Calculated properties

In₂Al₂P₃Sb in Pm; hybrid DFT (HSE06); calculated smallest direct gap: 0.716 eV
In₃Al₂P₃As₂ in Imm2, cell parameters taken from Ga₃Al₂P₃As₂; hybrid DFT (HSE06); calculated smallest direct gap: 2.162 eV
marcasite-type osmium diphosphide, uniaxial ε_[010] = +1.6%, ε_⊥ = 0; GW (G0W0@PBE); calculated smallest direct gap: 1.087 eV
lithium zinc phosphide in F4̄3m, uniaxial [110] strain of +1.5%; DFT (PBE); calculated smallest direct gap: 1.405 eV
BaSnO3 in P63/mmc; HSEsol; calculated smallest direct gap: 3.520 eV [measured: BaSnO3 (cubic perovskite, Pm-3m): smallest direct gap = 3.57 eV (single crystal, 300 K, STEM-EELS)]
magnesium zinc oxide Mg₂ZnO₃ in Immm, +4.5% (001) biaxial strain; GLLB-SC; calculated smallest direct gap: 5.106 eV
platinum hydride PtH₄ in I4₁md, +2% (001) biaxial strain; DFT (PBEsol); calculated smallest direct gap: 2.772 eV
Cd6S3Se2Te in P31m, -1.5% uniaxial strain along [1-100]; PBE0@PBE; calculated smallest direct gap: 1.956 eV
indium fluoride in R3̄c; GLLB-SC; calculated smallest direct gap: 7.654 eV [measured: band gap = 8.2 eV]
silver copper gallium selenide AgCuGa₂Se₄ in I4̄, P = 6 GPa; DFT (PBEsol); calculated smallest direct gap: 0.357 eV
Cd2ZnS3 in I-4m2; HSE06@PBE; calculated smallest direct gap: 2.155 eV
ordered Mg₀.₂₅Zn₀.₇₅Te in Pm; PBE0@PBE; calculated smallest direct gap: 2.921 eV [measured: Mg0.25Zn0.75Te (alloy, F-43m): band gap = 2.4 eV (UV-vis-NIR transmittance)]
hafnium molybdenum oxide HfMoO₅ in Pm, uniaxial [100] strain of -3%; PBE0@PBE; calculated smallest direct gap: 2.820 eV
FeSi-type ruthenium monosilicide; GW (G0W0@PBE); calculated smallest direct gap: 0.479 eV [measured: band gap = 0.26 eV (electrical transport)]
Y₄As₂Te₃ in P4̄3m; hybrid DFT (HSE06); calculated smallest direct gap: 0.617 eV
ordered WS₁.₅Te₀.₅ in Pmc2₁, uniaxial [100] strain of -3.6%; GW (G0W0@PBEsol); calculated smallest direct gap: 1.429 eV
LaCuOS in P4/nmm, +2% biaxial strain in the (001) plane; DFT (PBEsol); calculated smallest direct gap: 1.511 eV [measured: unstrained LaCuOS (ZrCuSiAs type, P4/nmm): band gap = 3.1 eV]
HfZrS₃Se in P3m1; HSE06@PBE; calculated smallest direct gap: 2.290 eV
hafnium zirconium titanium oxide Hf₂ZrTiO₈ in Cmmm; HSEsol; calculated smallest direct gap: 4.248 eV
scandium bismuth indium oxide ScBiIn₂O₆ in P3̄m1; HSEsol; calculated smallest direct gap: 3.292 eV
ordered Zr₀.₂₅Ti₀.₇₅O₂ in P3m1; GFN1-xTB (tight binding); calculated smallest direct gap: 3.025 eV
YZnPO in R-3m, +1.6% biaxial strain in the (10-10) plane; rSCAN; calculated smallest direct gap: 1.500 eV
ordered GaP₀.₂₅As₀.₇₅ in I4̄2m, cell parameters taken from In₄PAs₃; mBJ; calculated smallest direct gap: 0.174 eV [measured: GaP0.25As0.75 (alloy, F-43m): band gap = 1.72 eV (film, photoluminescence)]
platinum disulfide, two-dimensional crystal; DFT (PBEsol); calculated smallest direct gap: 1.889 eV
W2Mo2S7Se in P3m1, at 1.5 GPa; HSE06@PBE; calculated smallest direct gap: 1.730 eV
boron subphosphide in R3̄m, uniaxial [0001] strain of +1%; DFT (PBEsol); calculated smallest direct gap: 2.439 eV
rubidium scandium oxide RbScO₂ in P6₃/mmc; DFT (r2SCAN); calculated smallest direct gap: 4.439 eV
beta-gallium selenide in P6₃/mmc; hybrid DFT (HSE06); calculated smallest direct gap: 1.746 eV [measured: smallest direct gap = 1.97 eV (powder, diffuse reflectance)]
strontium aluminum titanium oxide SrAl₂TiO₆ in I4̄2m; DFT (PBEsol); calculated smallest direct gap: 1.705 eV
ordered In₀.₅Ga₀.₅Se, two-dimensional crystal, +1% in-plane biaxial strain; HSE06@PBE; calculated smallest direct gap: 2.458 eV
RbSrLaWO₆ in F4̄3m; DFT (PBEsol); calculated smallest direct gap: 2.477 eV
ordered In₀.₅Al₀.₅P in R3m, cell parameters taken from GaAlP₂; DFT (r2SCAN); calculated smallest direct gap: 2.582 eV [measured: In0.5Al0.5P (zincblende random alloy, F-43m): smallest direct gap = 2.6 eV (film, low-temperature optical absorption)]